{"compound": "CoAs", "space_group": "Pnma", "system": "-3% biaxial strain in the (001) plane", "method": "DFT-PBE", "volume per atom [A^3/atom]": 13.1, "measured": "unstrained CoAs (Pnma): volume 13.52 Å³/atom (diffraction)"}
{"compound": "rubidium lithium copper sulfide (RbLi2CuS2)", "space_group": "P-6m2", "method": "DFT-r2SCAN", "calculated bandgap energy [eV]": 0.00}
{"compound": "ordered Sr0.5Ca0.5O", "space_group": "R-3m", "system": "under uniaxial strain of +2.4% in the [0001] direction", "method": "DFT-PBE", "reciprocal of the direction-averaged inverse hole effective mass [m₀]": 0.877, "ΔE vs. the undeformed cell [meV atom⁻¹]": 4.533, "uniaxial stress (tension positive) [GPa]": 3.882}
{"compound": "Y2GeSiO7", "space_group": "Cm", "method": "MACE-MPA-0 (machine-learned potential)", "volume per atom [A^3/atom]": 14.0}
{"compound": "Ti4S2Se3Te3", "space_group": "P3m1", "method": "PBE+D3(BJ)", "formation energy [eV per atom]": -0.92}
{"compound": "Si3Ge2Sn", "space_group": "Imm2", "system": "-1% equibiaxial strain in (001)", "method": "PET-OMat-S (machine-learned potential)", "ΔE vs. the undeformed cell [meV atom⁻¹]": 1.666, "direction-averaged in-plane stress σip (positive for tension) [GPa]": -1.147}
{"compound": "intermetallic LaGa2", "space_group": "P6/mmm", "method": "DFT-r2SCAN", "formation energy [eV per atom]": -0.83, "measured": "formation enthalpy -208 kJ/mol, or -0.717 eV per atom (give or take 0.025, by direct synthesis calorimetry)"}
{"compound": "Mo2W2S7Se", "space_group": "Pm", "method": "DFT-r2SCAN", "remark": "doubtful: the k-points may have missed a band edge, or a crossing of bands", "me* [m₀]": 0.62}
{"compound": "intermetallic CoPt", "space_group": "Pm-3m", "method": "WC", "magnetic moment [μB per atom]": 1.12, "measured": "CoPt (L1_0, P4/mmm): saturation moment per atom 0.95 μB (sample only partially ordered, neutron diffraction)"}
{"compound": "B2 CdCa", "space_group": "Pm-3m", "method": "MACE-MPA-0 (machine-learned potential)", "formation energy [eV per atom]": -0.37}
{"compound": "gold silver telluride (AuAgTe4)", "space_group": "P2/c", "method": "DFT-PBEsol", "remark": "without LO-TO splitting", "highest phonon wavenumber at q = 0 (without LO–TO splitting) [cm^-1]": 169, "measured": "highest zone-centre phonon 158 cm⁻¹ (300 K, polarized Raman)"}
{"compound": "palladium cobalt silicide (PdCo2Si6)", "space_group": "P-3m1", "system": "-4.5% biaxial strain in (10-10), no Poisson relaxation", "method": "DFT-PBE", "electronic density of states near the Fermi level (within about 0.2 eV) [states/eV per atom]": 0.244}
{"compound": "InAl2As3", "space_group": "I-4m2", "system": "on the lattice of InAl2Sb3", "method": "DFT-PBEsol", "lowest ω_opt(Γ) (< 0 if imaginary) [cm^-1]": 66.86}
{"compound": "Zn3O2S", "space_group": "Imm2", "system": "under an applied pressure of 6 GPa", "method": "DFT-PBE", "volume per atom [A^3/atom]": 13.8}
{"compound": "GeSi2C2", "space_group": "R3m", "system": "+1.6% biaxial strain in (0001), no Poisson relaxation", "method": "GFN1-xTB (tight binding)", "electronic density of states near the Fermi level (within about 0.2 eV) [states/eV per atom]": 0.124}
{"compound": "NbAlAs2Br2", "system": "sheet, isotropic in-plane strain of -0.8%", "method": "DFT-PBEsol", "ΔE vs. the undeformed cell [meV atom⁻¹]": 0.908, "mean normal membrane stress (tension positive) [N/m]": -0.381}